Calculated properties

Mg2Ga2AlVS6Se2 (Cm) was studied in PBEsol, where its volume equals 23 Å³ per atom. Within r2SCAN, monoclinic TaNbMo2As8 (Pm) is found to have a volume of 18 Å³ per atom. diamond cubic elemental silicon was studied in PBEsol, where its volume equals 20 Å³ per atom. As measured, it has a volume of 20.02 Å³/atom (298 K, diffraction). triclinic K2SeSO8 (P1) was studied in vdW-DF-cx, where its volume equals 16 Å³ per atom.